{"formula": "cubic Fe6La12Sn", "sg": "#204", "xc": "DFT (PBEsol)", "site magnetic moment (max.) [μB]": 1.26, "net magnetization [T]": 0.05, "absolute DOS spin polarization at EF [%]": 19, "energy gain of the FM state over the most stable alternative spin configuration [meV per magnetic atom]": -6}
{"formula": "triclinic C2CuN2S2", "sg": "#2", "xc": "rev-vdW-DF2", "formation enthalpy [eV atom⁻¹]": 0.27}
{"formula": "tetragonal FeN6P3", "sg": "#122", "xc": "r2SCAN+rVV10", "net magnetization [Bohr magnetons per atom]": 0.00}
{"formula": "monoclinic As2CaFe", "sg": "#11", "xc": "DFT (r2SCAN)", "site magnetic moment (max.) [μB]": 2.86, "net magnetization [T]": 0.00, "energy gain of the FM state over the most stable alternative spin configuration [meV per magnetic atom]": -238}
{"formula": "orthorhombic Ba2CrKO12Ru2SrTi", "sg": "#67", "xc": "r2SCAN+U", "rigidity modulus [GPa]": 110, "elastic modulus [GPa]": 274}
{"formula": "tetragonal Ni4Ti5V", "sg": "#83", "case": "(2 1 1) face", "xc": "DFT (r2SCAN)", "work function φ [eV]": 4.09}
{"formula": "LaNi2O3(NO2)", "sg": "P-1", "xc": "r2SCAN+U", "atomic volume [A^3/atom]": 13.2}
{"formula": "zinc-blende MnTe", "case": "double counting: fixed, bands: pbesol, kelvin: 600", "xc": "PBEsol+DMFT at 600 K with a fixed double counting", "spectral weight on magnetic ions normalised to the total at the poorer edge of the DMFT energy gap, assigned 0 if there is no gap or a broad band sets it [%]": 24, "average long-lived magnetic moment of the Mn atoms from DMFT [μB]": 4.32}
{"formula": "LaTiCuSi", "sg": "Cmcm", "case": "no spin", "xc": "DFT (r2SCAN)", "formation enthalpy [eV atom⁻¹]": -0.52}
{"formula": "KCu2FeV2O9", "sg": "Cmcm", "xc": "r2SCAN+U", "atomic volume [A^3/atom]": 15.0}
{"formula": "orthorhombic Ba3MgTe4", "sg": "#62", "xc": "DFT (r2SCAN)", "atomic volume [A^3/atom]": 41.3}
{"formula": "monoclinic F6NbV", "sg": "#13", "xc": "r2SCAN+U", "formation enthalpy [eV atom⁻¹]": -3.15}
{"formula": "α-Sr2CrO4", "sg": "I4/mmm", "case": "double counting: following, bands: pbesol, kelvin: 600", "xc": "PBEsol+DMFT at 600 K, paramagnetic", "DMFT gap in the paramagnetic phase [eV]": 0.0, "largest persistent on-site moment along one axis in the paramagnetic DMFT solution [μB]": 1.89, "largest equal-time local moment ⟨m_z²⟩^(1/2) from dynamical mean-field theory (DMFT) [μB]": 2.30, "observed": "Sr2CrO4 (I4/mmm): band gap = 0.3 eV (film, in-plane optical conductivity)"}
{"formula": "Zn3Be3Se4S2", "sg": "I-42d", "xc": "hybrid DFT (HSE06)", "calculated band gap Eg [eV]": 3.71}
{"formula": "monoclinic GaMoO2", "sg": "#11", "case": "spin-unpolarized", "xc": "DFT (r2SCAN)", "formation enthalpy [eV atom⁻¹]": -1.56}
{"formula": "rhombohedral Bi2CrS6Sb", "sg": "#166", "xc": "r2SCAN+rVV10", "formation enthalpy [eV atom⁻¹]": -0.34}
{"formula": "MoFe3Al6Si2", "sg": "P4/mmm", "case": "no spin", "xc": "DFT (r2SCAN)", "bulk modulus B [GPa]": 173}
{"formula": "BiIrO3", "sg": "P6322", "xc": "r2SCAN+rVV10", "ρ_calc [g/cm³]": 10.70, "energy above the convex hull of competing phases [meV atom⁻¹]": 273, "cohesive energy [eV atom⁻¹]": 4.59}
{"formula": "orthorhombic MnNi2", "sg": "#71", "xc": "r2SCAN+rVV10", "atomic volume [A^3/atom]": 11.2}
{"formula": "rhombohedral Ba4Mo2O12Re", "sg": "#166", "xc": "r2SCAN+U", "calculated band gap Eg [eV]": 0.35}
{"formula": "monoclinic Be23P14Si3", "sg": "#6", "xc": "DFT (r2SCAN)", "atomic volume [A^3/atom]": 13.5}
{"formula": "hexagonal Mg2S5V3", "sg": "#187", "xc": "hybrid DFT (HSE06)", "calculated lowest direct bandgap [eV]": 2.89}
{"formula": "monoclinic CrGa4Ge", "sg": "#12", "xc": "DFT (r2SCAN)", "site magnetic moment (max.) [μB]": 1.35, "energy gain of the FM state over the most stable alternative spin configuration [meV per magnetic atom]": -16}
{"formula": "monoclinic BaFe2N4Ni2", "sg": "#11", "xc": "DFT (r2SCAN)", "formation enthalpy [eV atom⁻¹]": -0.25}
{"formula": "InCmO3", "sg": "R3c", "xc": "DFT (r2SCAN)", "ρ_calc [g/cm³]": 9.68, "energy above the convex hull of competing phases [meV atom⁻¹]": 38, "cohesive energy [eV atom⁻¹]": 5.58}
{"formula": "Li5MgSbTe2", "sg": "P-3m1", "case": "(0001) surface", "xc": "r2SCAN+rVV10", "specific surface energy [J m⁻²]": 0.34}
{"formula": "monoclinic Ni2Pd6Te", "sg": "#12", "xc": "DFT (PBEsol)", "rigidity modulus [GPa]": 41, "elastic modulus [GPa]": 114}
{"formula": "Cu5FeSc5CrO13", "sg": "P3m1", "xc": "r2SCAN+U", "atomic volume [A^3/atom]": 12.3}
{"formula": "zinc-blende CdO", "xc": "r2SCAN+rVV10", "atomic volume [A^3/atom]": 16.1, "observed": "CdO (Fm-3m): volume = 12.94 Å³/atom (diffraction)"}
{"formula": "trigonal Al4Ge3Se4Si", "sg": "#156", "xc": "r2SCAN+rVV10", "ρ_calc [g/cm³]": 3.86, "energy above the convex hull of competing phases [meV atom⁻¹]": 33, "cohesive energy [eV atom⁻¹]": 4.12}
{"formula": "trigonal Mg2O3Ti", "sg": "#157", "case": "spin-unpolarized", "xc": "r2SCAN+U", "atomic volume [A^3/atom]": 9.5}
{"formula": "RuCu3Si3", "sg": "P-1", "xc": "DFT (r2SCAN)", "atomic volume [A^3/atom]": 12.9}